Simulation summary

GGA-PBEsol gives Co2Cu3Pd3 (Pmmm) (1 + 1 superlattice) a volume of 12.5 Å³ per atom.
r²SCAN predicts that Ti2C (Fd-3m) has a volume of 13.4 Å³ per atom.
In experiments on TiPt3 (Pm-3m), the volume is 14.80 Å³/atom (diffraction). rev-vdW-DF2 gives L12 TiPt₃ (#221) a volume of 15.1 Å³ per atom.
As measured, TiCo2 (Fd-3m) has a volume of 12.55 Å³/atom (diffraction). SevenNet-0 (machine-learned potential) gives C15 TiCo₂ (#227) a volume of 12.3 Å³ per atom.
PET-OMAD-S (machine-learned potential) gives Ta₂NbW₃ (#166) a volume of 17.3 Å³ per atom.
r²SCAN predicts that InBiTeSe (#166) ((2+2) SL) has a volume of 31.1 Å³ per atom.
GGA-PBEsol gives HfFeZn2Ag2 (Imm2) (1 + 1 superlattice) a volume of 15.6 Å³ per atom.
r²SCAN predicts that TaTiIr10 (Pmma) (2 + 2 superlattice) has a volume of 14.5 Å³ per atom.
r²SCAN predicts that HfInN₂ (#123) ((1+1) SL) has a volume of 12.4 Å³ per atom.
r²SCAN predicts that CdSSe₂ (#12) has a volume of 23.1 Å³ per atom.
r²SCAN predicts that MgGeSbAs (#24) ((1+1) SL) has a volume of 27.9 Å³ per atom.
In the lab, CeO2 (Fm-3m) shows a volume of 13.19 Å³/atom (295 K, diffraction). r2SCAN0 gives ceria (CeO2) (Fm-3m) a volume of 13.0 Å³ per atom.
MACE-MPA-0 (machine-learned potential) gives Mo₂Cu₃Ni₃ (#187) a volume of 12.6 Å³ per atom.
GGA-PBEsol gives HfZrCN (#164) ((4+4) SL) a volume of 12.0 Å³ per atom.
PET-MAD-S 1.6 (machine-learned potential) gives ScSF (#129) a volume of 13.8 Å³ per atom.
r²SCAN predicts that Sr2Mg4CuAu (Amm2) (1 + 1 superlattice) has a volume of 25.7 Å³ per atom.